Computed values

Formula	Symmetry	Case	Theory	Remark	Result	expt.
perovskite cesium cadmium fluoride	-	-	hybrid DFT (HSE06)	-	calculated band gap 5.44 eV	-
ordered MoS₁.₂₅Se₀.₇₅	Pm, No. 6	biaxially strained by -1.6% in the (001) plane	GFN1-xTB (tight binding)	doubtful: it relaxed to a cell whose proportions differ from the given one's by over 8%	volume 18.2 Å³/atom	-
zirconium titanium tantalum silicide ZrTi₂TaSi₄	Pmmm, No. 47	at a pressure of 16 GPa	DFT (PBE)	-	volume 14.4 Å³/atom	-
ordered Sn₀.₁₂₅Si₀.₃₇₅Ge₀.₅	Amm2, No. 38	biaxially strained by -1% in the (010) plane	PET-OMAD-S (machine-learned potential)	-	energy relative to the unstrained cell 1.818 meV/atom; mean in-plane stress, positive in tension -1.294 GPa	-
BeSiN2	P-6m2	-	PET-MAD-S 1.6 (machine-learned potential)	-	lowest optical phonon at the zone centre (negative if imaginary) -411.3 cm⁻¹	-
WMoS₂Se₂	Pm, No. 6	biaxially strained by -1.5% in the (001) plane	r2SCAN+D3(BJ)	doubtful	mean electron effective mass 0.53 m_e	-
ordered W₀.₅Mo₀.₅Te₂	-	2D slab	DFT (PBEsol)	-	calculated band gap 1.18 eV	-
Co₂Mn intermetallic	I4/mcm, No. 140	-	DFT (PBE)	-	density of states within about 0.2 eV of the Fermi level 1.043 states/eV per atom; spin polarisation near the Fermi level 5.90 %; largest spin moment on one atom 1.217 μB	-
CsAu	Pm-3m	-1.5% uniaxial strain along [111]	DFT (PBEsol)	-	hole mass (harmonic mean over directions) 0.102 m_e	-
tungsten chromium oxide W₃CrO₁₂	Cm, No. 8	at a pressure of 5 GPa	DFT (r2SCAN)	-	lattice constant a 10.50 Å; lattice constant b 10.54 Å; lattice constant c 3.845 Å; density 6.207 g/cm³; mean distance to the nearest neighbour 1.755 Å; mean distance from the Cr site to its 6 nearest neighbours 1.863 Å	-
titanium vanadium tungsten nitride TiV₂W₃N₆	Imm2, No. 44	+3% [001] uniaxial strain	DFT (r2SCAN)	-	density of states within about 0.4 eV of the Fermi level 0.359 states/eV per atom; energy relative to the unstrained cell 15.33 meV/atom; uniaxial stress, positive in tension 16.99 GPa	-
tin hafnium oxide SnHfO₃	R-3, No. 148	(0001) biaxial strain, ε∥ = +3%, ε⊥ = 0	hybrid DFT (HSE06)	-	calculated band gap 3.36 eV	-
ZrAl5C6	C2/m	-	DFT (PBE)	-	formation energy 0.30 eV/atom	-
barium antimonate	P-31m, No. 162	biaxially strained by +2.4% in the (0001) plane	DFT (r2SCAN)	-	calculated band gap 3.25 eV	-
tetragonal bismuth chloride oxide	-	-	GW (G₀W₀@PBEsol)	-	calculated band gap 3.59 eV	band gap 3.4 eV (optical gap)
cesium palladium arsenide Cs₂PdAs₂	Cmcm, No. 63	-	PET-OMat-S (machine-learned potential)	-	formation energy -0.50 eV/atom	-